{"formula": "Cs2Sb", "sg": "Pnma", "xc": "GGA-PBE", "remark": "it relaxed far from the starting structure", "lattice parameter a [angstrom]": 16.711, "cell length b [angstrom]": 6.604, "c [angstrom]": 11.155, "observed": "a = 15.985, b = 6.319, c = 10.995 Å (diffraction, on the paper's own axes)"}
{"formula": "Fe3P", "sg": "I-4", "xc": "HSE", "spin magnetic moment of Fe [μ_B]": 3.16, "observed": "ordered moment 2.12 μB (for Fe, neutron diffraction)"}